Computed values

crystal; symmetry; case; lab value; method; remark; result
MgZr2Au; P4mm; -; -; DFT (PBEsol); -; intrinsic resistivity at 300 K 29.2 μΩ·cm
RbCO3; R-3c; -; -; DFT (PBEsol); -; lowest optical phonon frequency at Γ (imaginary shown as negative) 39.81 cm⁻¹
CaB2HfO6; R-3c; -; -; SevenNet-l3i5 (machine-learned potential); -; E_f -2.98 eV/atom
LaNiGa; P-6m2; -; -; hybrid DFT (HSE06); doubtful: it includes the strain energy of another functional's geometry; E_f -0.54 eV/atom
CaZn2In; Fm-3m; -; -; hybrid DFT (HSE06); doubtful; mean Fermi speed 10.13 10⁵ m/s
BeZn3Te4; I-42m; -2% biaxial strain in the (001) plane; -; hybrid DFT (HSE06); -; calculated band-gap energy 2.65 eV
K2ZnO2; I4/mmm; -; -; hybrid DFT (HSE06); -; calculated band-gap energy 3.46 eV
Ba3V2O8; R-3m; -0.5% biaxial strain in the (0001) plane; unstrained Ba3V2O8 (R-3m): band gap = 3.57 eV (powder, UV-vis diffuse reflectance); DFT (PBEsol); -; calculated lowest direct bandgap 3.942 eV
Y4Si2N; I4/mmm; -; -; PET-OMAD-S (machine-learned potential); -; "G_Hill 53.61 GPa; Hill Young's modulus EH 133.2 GPa; elastic stiffness c11 191.8 GPa; elastic stiffness c12 31.46 GPa; elastic stiffness c13 41.87 GPa; elastic stiffness c33 163.4 GPa"
TaNb3Rh4In2; Amm2; -; -; DFT (r2SCAN); -; V/N 16.9 Å^3/atom
HfSn2Te6; P-3m1; biaxially strained by +1% in the (0001) plane; -; rVV10; -; "average DOS within approximately ±0.2 eV of the Fermi level 0.533 states/eV per atom; E(ε) − E(0) 1.107 meV/atom; half-trace of the in-plane stress tensor (compression negative) 0.423 GPa"
CaCdBi; I4/mmm; -; -; DFT (PBEsol); -; "elastic stiffness c33 79.31 GPa; elastic stiffness c44 6.09 GPa; polycrystalline Poisson's ratio ν (Hill average) 0.340"
Mg2SiO4; P-3m1; -2.4% uniaxial deformation along [1-100]; unstrained Mg2SiO4 (Pnma): volume = 10.34 Å³/atom (diffraction); DFT (r2SCAN); -; V/N 10.3 Å^3/atom
LuFClI; R3m; -; -; PBEsol+D3(BJ); doubtful; hole eff. mass (directional harmonic avg.) 0.560 m_e
TaRh2Ga; P4/mmm; -; -; HISS; -; calculated band-gap energy 0.00 eV
Li5PO; P4/mmm; -; -; DFT (PBEsol); without LO-TO splitting; highest-frequency Γ mode without LO–TO splitting 584 cm⁻¹
Nb6Cr; C2/m; -; -; DFT (PBEsol); -; elastic-constant Debye temperature TD 221.6 K
NbZrTa2N4; Pmm2; -; -; MACE-MPA-0 (machine-learned potential); -; "G_Hill 159.9 GPa; Hill Young's modulus EH 412.1 GPa; polycrystalline Poisson's ratio ν (Hill average) 0.288; vL (polycrystal) 6.902 km/s; isotropic aggregate VS 3.764 km/s; elastic-constant Debye temperature TD 560.8 K"
BaSrAuAs; F-43m; -; -; hybrid DFT (HSE06); -; "elastic stiffness c44 17.15 GPa; polycrystalline Poisson's ratio ν (Hill average) 0.258; vL (polycrystal) 3.212 km/s; isotropic aggregate VS 1.835 km/s; elastic-constant Debye temperature TD 195.5 K"
PbMg2ZnSe4; Pm; -; -; DFT (PBEsol); -; compression modulus 36 GPa
Na2SrSnTe4; I-42m; -; -; MS1; -; calculated band-gap energy 0.74 eV
NaRhF6; R-3; -2.4% (0001) biaxial strain, out-of-plane dimension fixed; -; MS0; -; total magnetic moment per atom 0.25 Bohr magnetons per atom
CaGeTe2; R-3m; -; -; DFT (PBEsol); -; elastic-constant Debye temperature TD 254.4 K
SrNiRuSiGe; C2221; -; -; hybrid DFT (HSE06); -; "average DOS within approximately ±0.4 eV of the Fermi level 0.260 states/eV per atom; G_Hill 64.76 GPa; Hill Young's modulus EH 154.6 GPa; ω_max(Γ) of the simulation cell 418.1 cm⁻¹; ΔE_mix vs. I-4m2 SrNiRuGe2 and I-4m2 SrNiRuSi2 -3.992 meV/atom; polycrystalline Poisson's ratio ν (Hill average) 0.194"
GeSi3; Cmcm; biaxially strained by -0.75% in the (001) plane; -; GW (G₀W₀@HSE06); -; calculated band-gap energy 1.08 eV
Na2CdCl4; Cmmm; keeping the Na2CdBr4 lattice; -; r2SCAN+D4; -; calculated band-gap energy 4.39 eV
VPtGa; F-43m; on the lattice of TaPtGa; -; hybrid DFT (HSE06); -; calculated band-gap energy 1.20 eV
AuRh; P-6m2; keeping the IrRh lattice; -; DFT (r2SCAN); -; total magnetic moment per atom 0.37 Bohr magnetons per atom
Zr2Sn2PtS10; P-3m1; under 1 GPa pressure; -; HSE06+D3(BJ); without LO-TO splitting; highest-frequency Γ mode without LO–TO splitting 388 cm⁻¹
Hf2WN3; I4/mmm; -; -; OFR2; -; calculated band-gap energy 0.00 eV
Os2B3; P63/mmc; -; -; DFT (LDA); -; V/N 9.3 Å^3/atom
MgCd3Se4; P-43m; on the lattice of MgCd3S4; -; DFT (LDA); -; calculated band-gap energy 1.30 eV